Computed values

We ran r2SCAN on ZnScAlO4 [Imma, #74] (keeping the ZnGaAlO4 lattice) and found that its calculated smallest valence-to-conduction band gap at the same k-point is 4.479 eV.
When CaTi2Pb2 [P4/nmm, #129] (external pressure of 4 GPa) is calculated with PET-OMAD-S (machine-learned potential), the atomic volume is 23.7 Å³ per atom.
We ran SevenNet-0 (machine-learned potential) on Ni2PCl [P-4m2, #115] (remark: doubtful: it relaxed to a cell whose proportions differ from the given one's by over 8%) and found that its atomic volume is 16.2 Å³ per atom.
We ran MACE-MPA-0 (machine-learned potential) on cubic BaTiO3 [Pm-3m] and found that its polycrystalline longitudinal sound velocity is 7.268 km s⁻¹, its polycrystalline transverse sound velocity is 4.212 km s⁻¹ and its elastic-constant Debye temperature TD is 590.3 K. As measured, BaTiO3 (P4mm) has a longitudinal speed of sound of 5.65 km/s (density 5.5 g/cm3) and a transverse speed of sound of 3160 m/s (298 K, poled ceramic, constant D).
When CoPt2Ni [Pmmm] (-3% biaxial strain in the (001) plane) is calculated with PBEsol, the DOS within ~0.2 eV of EF is 1.135 states/eV per atom, the Fermi velocity averaged over the Fermi surface is 3.194 10⁵ m/s, the spin polarization P close to the Fermi level is -45.72 %, the largest local magnetic moment (spin contribution) is 1.931 μ_B, the strain energy per atom is 37.53 meV/atom and the half-trace of the in-plane stress tensor (compression negative) is -14.96 GPa.
We ran PBE on Pb3Zr2O7 [I4/mmm, #139] and found that its electron band mass is 0.41 m_e.
When Al2SeS [P-6m2, #187] is calculated with HSE06@PBE, the calculated electronic band gap is 1.95 eV.
We ran LAK on CaZn3O4 [P3m1, #156] and found that its direction-averaged hole mass mh (harmonic mean) is 1.200 m_e.
When Fe5Pd2PtNi2 [P4mm, #99] is calculated with PET-OMat-S (machine-learned potential) (remark: without LO-TO splitting), the highest optical phonon frequency at Γ is 267 cm⁻¹.
When tetragonal bismuth oxybromide is calculated with PBE+D3(BJ) (remark: without LO-TO splitting), the highest optical phonon frequency at Γ is 452 cm⁻¹.
We ran MEAM (force field) on 21R-SiC [R3m] (+4.5% uniaxial strain along [1-100]) and found that its atomic volume is 10.6 Å³ per atom. Experiment gives unstrained SiC (P3m1) a volume of 10.33 Å³/atom (diffraction).
When a two-dimensional (2D) nanosheet of GeBiSbTe4 (+2% in-plane uniaxial strain perpendicular to the shortest lattice vector) is calculated with HSE06, the calculated electronic band gap is 0.45 eV.
We ran rev-vdW-DF2 on Sn2OH2 [C2/m] and found that its formation energy per atom is -0.34 eV/atom.
We ran PBE+U on CuFePO4 [Pnma, #62] and found that its atomic volume is 13.8 Å³ per atom.
When SiGe [Cm] (-0.8% biaxial strain in the (010) plane) is calculated with PBE, the calculated electronic band gap is 0.47 eV. In the lab, Si0.5Ge0.5 (alloy, amorphous) shows an optical gap of 1.43 eV (film, hydrogenated a-Si,Ge:H, about 50 at.% Ge, magnetron sputtered, Tauc plot).
When inverse spinel magnesium orthostannate [Imma, #74] (strained +3% in shear between [010] and [001]) is calculated with PBE+D3, the strain energy per atom is 3.171 meV/atom and the stress in shear is 2.810 GPa.